DFT results

## TlPt2S3 (space group P-3m1)
r2SCAN results
lattice contribution to the thermal conductivity along a at room temperature (Boltzmann transport, r2SCAN functional): 3.11 W/mK
κL along b at room temperature (r2SCAN, phonon BTE): 3.11 W/mK
κph ∥ c (300 K, BTE, r2SCAN): 0.36 W/mK
phonon mean free path at 50% cumulative lattice thermal conductivity at room temperature (BTE, r2SCAN): 18.0 nm
κL (avg., isotopically pure, 300 K, r2SCAN-BTE): 2.23 W/mK
fractional four-phonon contribution to the inverse lifetime of heat-carrying phonons at room temperature from Boltzmann transport theory at the r2SCAN level: 11.2 %

## Al4SnSb2Te (space group No. 121)
r2SCAN+rVV10 results
lattice contribution to the thermal conductivity along a at room temperature (Boltzmann transport, r2SCAN functional): 28.18 W/mK
κL along b at room temperature (r2SCAN, phonon BTE): 28.18 W/mK
κph ∥ c (300 K, BTE, r2SCAN): 24.33 W/mK
phonon mean free path at 50% cumulative lattice thermal conductivity at room temperature (BTE, r2SCAN): 279.2 nm
κL (avg., isotopically pure, 300 K, r2SCAN-BTE): 28.42 W/mK
fractional four-phonon contribution to the inverse lifetime of heat-carrying phonons at room temperature from Boltzmann transport theory at the r2SCAN level: 15.0 %

## Cu6TaNbTe8 (space group No. 115)
r2SCAN+rVV10 results
lattice contribution to the thermal conductivity along a at room temperature (Boltzmann transport, r2SCAN functional): 4.97 W/mK
κL along b at room temperature (r2SCAN, phonon BTE): 4.97 W/mK
κph ∥ c (300 K, BTE, r2SCAN): 5.02 W/mK
phonon mean free path at 50% cumulative lattice thermal conductivity at room temperature (BTE, r2SCAN): 95.9 nm
κL (avg., isotopically pure, 300 K, r2SCAN-BTE): 5.07 W/mK
fractional four-phonon contribution to the inverse lifetime of heat-carrying phonons at room temperature from Boltzmann transport theory at the r2SCAN level: 8.4 %

## MgCdTe2 (space group No. 115)
r2SCAN results
lattice contribution to the thermal conductivity along a at room temperature (Boltzmann transport, r2SCAN functional): 6.21 W/mK
κL along b at room temperature (r2SCAN, phonon BTE): 6.21 W/mK
κph ∥ c (300 K, BTE, r2SCAN): 5.35 W/mK
phonon mean free path at 50% cumulative lattice thermal conductivity at room temperature (BTE, r2SCAN): 108.5 nm
κL (avg., isotopically pure, 300 K, r2SCAN-BTE): 6.07 W/mK
fractional four-phonon contribution to the inverse lifetime of heat-carrying phonons at room temperature from Boltzmann transport theory at the r2SCAN level: 21.9 %

## BaNb2O6 (space group No. 55)
r2SCAN results
lattice contribution to the thermal conductivity along a at room temperature (Boltzmann transport, r2SCAN functional): 2.32 W/mK
κL along b at room temperature (r2SCAN, phonon BTE): 2.04 W/mK
κph ∥ c (300 K, BTE, r2SCAN): 7.36 W/mK
phonon mean free path at 50% cumulative lattice thermal conductivity at room temperature (BTE, r2SCAN): 6.4 nm
κL (avg., isotopically pure, 300 K, r2SCAN-BTE): 3.92 W/mK
fractional four-phonon contribution to the inverse lifetime of heat-carrying phonons at room temperature from Boltzmann transport theory at the r2SCAN level: 8.1 %

## Bi2MnSe4 (space group No. 12)
r2SCAN+rVV10 results
remark: without scattering by spins
lattice contribution to the thermal conductivity along a at room temperature (Boltzmann transport, r2SCAN functional): 0.96 W/mK
κL along b at room temperature (r2SCAN, phonon BTE): 1.56 W/mK
κph ∥ c (300 K, BTE, r2SCAN): 0.61 W/mK
κL (avg., isotopically pure, 300 K, r2SCAN-BTE): 1.04 W/mK
r2SCAN-BTE phonon thermal conductivity at room temperature, maximised over all directions: 1.56 W/mK

## Mg2Si2As3P (space group No. 5)
r2SCAN results
lattice contribution to the thermal conductivity along a at room temperature (Boltzmann transport, r2SCAN functional): 18.01 W/mK
κL along b at room temperature (r2SCAN, phonon BTE): 17.03 W/mK
κph ∥ c (300 K, BTE, r2SCAN): 17.70 W/mK
phonon mean free path at 50% cumulative lattice thermal conductivity at room temperature (BTE, r2SCAN): 219.7 nm
κL (avg., isotopically pure, 300 K, r2SCAN-BTE): 17.84 W/mK
fractional four-phonon contribution to the inverse lifetime of heat-carrying phonons at room temperature from Boltzmann transport theory at the r2SCAN level: 8.0 %

## CsLuS2 (space group No. 194)
r2SCAN results
lattice contribution to the thermal conductivity along a at room temperature (Boltzmann transport, r2SCAN functional): 4.55 W/mK
κL along b at room temperature (r2SCAN, phonon BTE): 4.55 W/mK
κph ∥ c (300 K, BTE, r2SCAN): 2.46 W/mK
phonon mean free path at 50% cumulative lattice thermal conductivity at room temperature (BTE, r2SCAN): 25.4 nm
κL (avg., isotopically pure, 300 K, r2SCAN-BTE): 3.86 W/mK
fractional four-phonon contribution to the inverse lifetime of heat-carrying phonons at room temperature from Boltzmann transport theory at the r2SCAN level: 11.3 %

## chalcopyrite CuGaSe2 (space group I-42d)
r2SCAN results
lattice contribution to the thermal conductivity along a at room temperature (Boltzmann transport, r2SCAN functional): 8.08 W/mK
κL along b at room temperature (r2SCAN, phonon BTE): 8.08 W/mK
κph ∥ c (300 K, BTE, r2SCAN): 8.81 W/mK
phonon mean free path at 50% cumulative lattice thermal conductivity at room temperature (BTE, r2SCAN): 302.7 nm
κL (avg., isotopically pure, 300 K, r2SCAN-BTE): 8.39 W/mK
fractional four-phonon contribution to the inverse lifetime of heat-carrying phonons at room temperature from Boltzmann transport theory at the r2SCAN level: 15.0 %

## CdZn2Te3 (space group No. 9)
r2SCAN results
lattice contribution to the thermal conductivity along a at room temperature (Boltzmann transport, r2SCAN functional): 6.24 W/mK
κL along b at room temperature (r2SCAN, phonon BTE): 5.60 W/mK
κph ∥ c (300 K, BTE, r2SCAN): 6.03 W/mK
phonon mean free path at 50% cumulative lattice thermal conductivity at room temperature (BTE, r2SCAN): 171.8 nm
κL (avg., isotopically pure, 300 K, r2SCAN-BTE): 6.08 W/mK
fractional four-phonon contribution to the inverse lifetime of heat-carrying phonons at room temperature from Boltzmann transport theory at the r2SCAN level: 16.8 %

## AgAl5S8 (space group No. 216)
r2SCAN+rVV10 results
lattice contribution to the thermal conductivity along a at room temperature (Boltzmann transport, r2SCAN functional): 3.44 W/mK
κL along b at room temperature (r2SCAN, phonon BTE): 3.44 W/mK
κph ∥ c (300 K, BTE, r2SCAN): 3.44 W/mK
phonon mean free path at 50% cumulative lattice thermal conductivity at room temperature (BTE, r2SCAN): 23.4 nm
κL (avg., isotopically pure, 300 K, r2SCAN-BTE): 3.46 W/mK
fractional four-phonon contribution to the inverse lifetime of heat-carrying phonons at room temperature from Boltzmann transport theory at the r2SCAN level: 6.0 %

## TlLuO3 (space group No. 185)
r2SCAN results
lattice contribution to the thermal conductivity along a at room temperature (Boltzmann transport, r2SCAN functional): 3.84 W/mK
κL along b at room temperature (r2SCAN, phonon BTE): 3.84 W/mK
κph ∥ c (300 K, BTE, r2SCAN): 5.86 W/mK
phonon mean free path at 50% cumulative lattice thermal conductivity at room temperature (BTE, r2SCAN): 65.3 nm
κL (avg., isotopically pure, 300 K, r2SCAN-BTE): 4.56 W/mK
fractional four-phonon contribution to the inverse lifetime of heat-carrying phonons at room temperature from Boltzmann transport theory at the r2SCAN level: 6.5 %

## Ac6IrO12 (space group R-3)
r2SCAN results
remark: without scattering by spins
lattice contribution to the thermal conductivity along a at room temperature (Boltzmann transport, r2SCAN functional): 3.21 W/mK
κL along b at room temperature (r2SCAN, phonon BTE): 3.21 W/mK
κph ∥ c (300 K, BTE, r2SCAN): 3.75 W/mK
κL (avg., isotopically pure, 300 K, r2SCAN-BTE): 3.39 W/mK
r2SCAN-BTE phonon thermal conductivity at room temperature, maximised over all directions: 3.75 W/mK

## rhombohedral Sb2Te3 (space group No. 166)
r2SCAN+D4 results
lattice contribution to the thermal conductivity along a at room temperature (Boltzmann transport, r2SCAN functional): 1.94 W/mK
κL along b at room temperature (r2SCAN, phonon BTE): 1.94 W/mK
κph ∥ c (300 K, BTE, r2SCAN): 0.61 W/mK
fractional four-phonon contribution to the inverse lifetime of heat-carrying phonons at room temperature from Boltzmann transport theory at the r2SCAN level: 9.0 %
phonon mean free path at 50% cumulative lattice thermal conductivity at room temperature (BTE, r2SCAN): 15.9 nm
κL (avg., isotopically pure, 300 K, r2SCAN-BTE): 1.50 W/mK
expt.: thermal conductivity 4 W/(m K) (in the basal plane, bulk, approximate), thermal conductivity 1 W/(m K) (along c, bulk, approximate)

## BaGeS3 (space group P21/c)
r2SCAN results
lattice contribution to the thermal conductivity along a at room temperature (Boltzmann transport, r2SCAN functional): 0.55 W/mK
κL along b at room temperature (r2SCAN, phonon BTE): 1.14 W/mK
κph ∥ c (300 K, BTE, r2SCAN): 0.74 W/mK
phonon mean free path at 50% cumulative lattice thermal conductivity at room temperature (BTE, r2SCAN): 19.2 nm
κL (avg., isotopically pure, 300 K, r2SCAN-BTE): 0.81 W/mK
fractional four-phonon contribution to the inverse lifetime of heat-carrying phonons at room temperature from Boltzmann transport theory at the r2SCAN level: 13.9 %

## Ruddlesden-Popper Ba2SnO4 (space group I4/mmm)
r2SCAN results
lattice contribution to the thermal conductivity along a at room temperature (Boltzmann transport, r2SCAN functional): 6.66 W/mK
κL along b at room temperature (r2SCAN, phonon BTE): 6.66 W/mK
κph ∥ c (300 K, BTE, r2SCAN): 5.01 W/mK
phonon mean free path at 50% cumulative lattice thermal conductivity at room temperature (BTE, r2SCAN): 44.7 nm
κL (avg., isotopically pure, 300 K, r2SCAN-BTE): 6.14 W/mK
fractional four-phonon contribution to the inverse lifetime of heat-carrying phonons at room temperature from Boltzmann transport theory at the r2SCAN level: 8.4 %

## Tl2HfTe3 (space group No. 11)
r2SCAN results
lattice contribution to the thermal conductivity along a at room temperature (Boltzmann transport, r2SCAN functional): 0.33 W/mK
κL along b at room temperature (r2SCAN, phonon BTE): 0.73 W/mK
κph ∥ c (300 K, BTE, r2SCAN): 0.28 W/mK
phonon mean free path at 50% cumulative lattice thermal conductivity at room temperature (BTE, r2SCAN): 8.2 nm
κL (avg., isotopically pure, 300 K, r2SCAN-BTE): 0.45 W/mK
fractional four-phonon contribution to the inverse lifetime of heat-carrying phonons at room temperature from Boltzmann transport theory at the r2SCAN level: 14.3 %

## Sr3Ga2O6 (space group No. 139)
r2SCAN results
lattice contribution to the thermal conductivity along a at room temperature (Boltzmann transport, r2SCAN functional): 6.21 W/mK
κL along b at room temperature (r2SCAN, phonon BTE): 6.21 W/mK
κph ∥ c (300 K, BTE, r2SCAN): 4.49 W/mK
phonon mean free path at 50% cumulative lattice thermal conductivity at room temperature (BTE, r2SCAN): 16.9 nm
κL (avg., isotopically pure, 300 K, r2SCAN-BTE): 5.65 W/mK
fractional four-phonon contribution to the inverse lifetime of heat-carrying phonons at room temperature from Boltzmann transport theory at the r2SCAN level: 7.4 %

## La2Zr2O7 (space group No. 227)
r2SCAN results
lattice contribution to the thermal conductivity along a at room temperature (Boltzmann transport, r2SCAN functional): 2.44 W/mK
κL along b at room temperature (r2SCAN, phonon BTE): 2.44 W/mK
κph ∥ c (300 K, BTE, r2SCAN): 2.44 W/mK
phonon mean free path at 50% cumulative lattice thermal conductivity at room temperature (BTE, r2SCAN): 26.1 nm
κL (avg., isotopically pure, 300 K, r2SCAN-BTE): 2.44 W/mK
fractional four-phonon contribution to the inverse lifetime of heat-carrying phonons at room temperature from Boltzmann transport theory at the r2SCAN level: 15.3 %
expt.: thermal conductivity 2.14 W/(m K) (polycrystal, 95.5% dense, 295 K, laser flash), thermal conductivity 1.55 W/(m K) (pyrochlore, approximate, at elevated temperature up to about 800 C)

## BeSnSb2 (space group No. 122)
r2SCAN+rVV10 results
lattice contribution to the thermal conductivity along a at room temperature (Boltzmann transport, r2SCAN functional): 20.99 W/mK
κL along b at room temperature (r2SCAN, phonon BTE): 20.99 W/mK
κph ∥ c (300 K, BTE, r2SCAN): 18.42 W/mK
phonon mean free path at 50% cumulative lattice thermal conductivity at room temperature (BTE, r2SCAN): 661.3 nm
κL (avg., isotopically pure, 300 K, r2SCAN-BTE): 20.69 W/mK
fractional four-phonon contribution to the inverse lifetime of heat-carrying phonons at room temperature from Boltzmann transport theory at the r2SCAN level: 7.7 %

## SrGa2As2 (space group P2/m)
r2SCAN results
lattice contribution to the thermal conductivity along a at room temperature (Boltzmann transport, r2SCAN functional): 4.35 W/mK
κL along b at room temperature (r2SCAN, phonon BTE): 5.77 W/mK
κph ∥ c (300 K, BTE, r2SCAN): 3.87 W/mK
phonon mean free path at 50% cumulative lattice thermal conductivity at room temperature (BTE, r2SCAN): 35.9 nm
κL (avg., isotopically pure, 300 K, r2SCAN-BTE): 4.72 W/mK
fractional four-phonon contribution to the inverse lifetime of heat-carrying phonons at room temperature from Boltzmann transport theory at the r2SCAN level: 5.2 %

## Cu3Se2S (space group Cmcm)
r2SCAN results
remark: without scattering by electrons; metallic, and in good metals electrons carry most of the heat; the lattice part leaves out scattering by electrons, so may be too high
lattice contribution to the thermal conductivity along a at room temperature (Boltzmann transport, r2SCAN functional): 3.20 W/mK
κL along b at room temperature (r2SCAN, phonon BTE): 2.92 W/mK
κph ∥ c (300 K, BTE, r2SCAN): 1.10 W/mK
κL (avg., isotopically pure, 300 K, r2SCAN-BTE): 2.42 W/mK
r2SCAN-BTE phonon thermal conductivity at room temperature, maximised over all directions: 3.20 W/mK

## Cu2ZnSnTe2Se2 (space group No. 5)
r2SCAN results
remark: without scattering by electrons
lattice contribution to the thermal conductivity along a at room temperature (Boltzmann transport, r2SCAN functional): 6.35 W/mK
κL along b at room temperature (r2SCAN, phonon BTE): 6.57 W/mK
κph ∥ c (300 K, BTE, r2SCAN): 6.86 W/mK
κL (avg., isotopically pure, 300 K, r2SCAN-BTE): 6.59 W/mK
r2SCAN-BTE phonon thermal conductivity at room temperature, maximised over all directions: 6.88 W/mK

## La2O2Te (space group No. 139)
r2SCAN results
lattice contribution to the thermal conductivity along a at room temperature (Boltzmann transport, r2SCAN functional): 9.64 W/mK
κL along b at room temperature (r2SCAN, phonon BTE): 9.64 W/mK
κph ∥ c (300 K, BTE, r2SCAN): 3.93 W/mK
phonon mean free path at 50% cumulative lattice thermal conductivity at room temperature (BTE, r2SCAN): 25.6 nm
κL (avg., isotopically pure, 300 K, r2SCAN-BTE): 7.87 W/mK
fractional four-phonon contribution to the inverse lifetime of heat-carrying phonons at room temperature from Boltzmann transport theory at the r2SCAN level: 13.1 %

## Ga4TiO8 (space group No. 12)
r2SCAN results
lattice contribution to the thermal conductivity along a at room temperature (Boltzmann transport, r2SCAN functional): 5.44 W/mK
κL along b at room temperature (r2SCAN, phonon BTE): 16.97 W/mK
κph ∥ c (300 K, BTE, r2SCAN): 7.49 W/mK
phonon mean free path at 50% cumulative lattice thermal conductivity at room temperature (BTE, r2SCAN): 34.1 nm
κL (avg., isotopically pure, 300 K, r2SCAN-BTE): 10.19 W/mK
fractional four-phonon contribution to the inverse lifetime of heat-carrying phonons at room temperature from Boltzmann transport theory at the r2SCAN level: 11.1 %

## zinc blende ZnSe (space group No. 216)
r2SCAN+rVV10 results
lattice contribution to the thermal conductivity along a at room temperature (Boltzmann transport, r2SCAN functional): 20.77 W/mK
κL along b at room temperature (r2SCAN, phonon BTE): 20.77 W/mK
κph ∥ c (300 K, BTE, r2SCAN): 20.77 W/mK
phonon mean free path at 50% cumulative lattice thermal conductivity at room temperature (BTE, r2SCAN): 156.8 nm
κL (avg., isotopically pure, 300 K, r2SCAN-BTE): 21.99 W/mK
fractional four-phonon contribution to the inverse lifetime of heat-carrying phonons at room temperature from Boltzmann transport theory at the r2SCAN level: 16.5 %
expt.: thermal conductivity 18 W/(m K) (300 K, CVD material), thermal conductivity 18 W/(m K) (polycrystal, CVD)

## CdAl4Sb4S (space group No. 160)
r2SCAN results
lattice contribution to the thermal conductivity along a at room temperature (Boltzmann transport, r2SCAN functional): 15.04 W/mK
κL along b at room temperature (r2SCAN, phonon BTE): 15.04 W/mK
κph ∥ c (300 K, BTE, r2SCAN): 7.91 W/mK
phonon mean free path at 50% cumulative lattice thermal conductivity at room temperature (BTE, r2SCAN): 95.2 nm
κL (avg., isotopically pure, 300 K, r2SCAN-BTE): 12.96 W/mK
fractional four-phonon contribution to the inverse lifetime of heat-carrying phonons at room temperature from Boltzmann transport theory at the r2SCAN level: 19.1 %

## CsInO2 (space group No. 194)
r2SCAN results
lattice contribution to the thermal conductivity along a at room temperature (Boltzmann transport, r2SCAN functional): 7.27 W/mK
κL along b at room temperature (r2SCAN, phonon BTE): 7.27 W/mK
κph ∥ c (300 K, BTE, r2SCAN): 5.10 W/mK
phonon mean free path at 50% cumulative lattice thermal conductivity at room temperature (BTE, r2SCAN): 20.9 nm
κL (avg., isotopically pure, 300 K, r2SCAN-BTE): 6.56 W/mK
fractional four-phonon contribution to the inverse lifetime of heat-carrying phonons at room temperature from Boltzmann transport theory at the r2SCAN level: 8.0 %

## Li2SrGeS4 (space group No. 121)
r2SCAN results
lattice contribution to the thermal conductivity along a at room temperature (Boltzmann transport, r2SCAN functional): 3.57 W/mK
κL along b at room temperature (r2SCAN, phonon BTE): 3.57 W/mK
κph ∥ c (300 K, BTE, r2SCAN): 2.83 W/mK
phonon mean free path at 50% cumulative lattice thermal conductivity at room temperature (BTE, r2SCAN): 20.8 nm
κL (avg., isotopically pure, 300 K, r2SCAN-BTE): 3.37 W/mK
fractional four-phonon contribution to the inverse lifetime of heat-carrying phonons at room temperature from Boltzmann transport theory at the r2SCAN level: 7.2 %

## TiSiO4 (space group No. 65)
r2SCAN results
lattice contribution to the thermal conductivity along a at room temperature (Boltzmann transport, r2SCAN functional): 19.89 W/mK
κL along b at room temperature (r2SCAN, phonon BTE): 21.55 W/mK
κph ∥ c (300 K, BTE, r2SCAN): 34.88 W/mK
phonon mean free path at 50% cumulative lattice thermal conductivity at room temperature (BTE, r2SCAN): 31.4 nm
κL (avg., isotopically pure, 300 K, r2SCAN-BTE): 25.66 W/mK
fractional four-phonon contribution to the inverse lifetime of heat-carrying phonons at room temperature from Boltzmann transport theory at the r2SCAN level: 6.0 %

## Cu2MgSiSe4 (space group I-42m)
r2SCAN results
lattice contribution to the thermal conductivity along a at room temperature (Boltzmann transport, r2SCAN functional): 4.96 W/mK
κL along b at room temperature (r2SCAN, phonon BTE): 4.96 W/mK
κph ∥ c (300 K, BTE, r2SCAN): 4.07 W/mK
phonon mean free path at 50% cumulative lattice thermal conductivity at room temperature (BTE, r2SCAN): 128.7 nm
κL (avg., isotopically pure, 300 K, r2SCAN-BTE): 4.74 W/mK
fractional four-phonon contribution to the inverse lifetime of heat-carrying phonons at room temperature from Boltzmann transport theory at the r2SCAN level: 16.2 %

## Zn4Se3S (space group No. 160)
r2SCAN results
lattice contribution to the thermal conductivity along a at room temperature (Boltzmann transport, r2SCAN functional): 15.99 W/mK
κL along b at room temperature (r2SCAN, phonon BTE): 15.99 W/mK
κph ∥ c (300 K, BTE, r2SCAN): 14.33 W/mK
phonon mean free path at 50% cumulative lattice thermal conductivity at room temperature (BTE, r2SCAN): 211.6 nm
κL (avg., isotopically pure, 300 K, r2SCAN-BTE): 16.11 W/mK
fractional four-phonon contribution to the inverse lifetime of heat-carrying phonons at room temperature from Boltzmann transport theory at the r2SCAN level: 14.0 %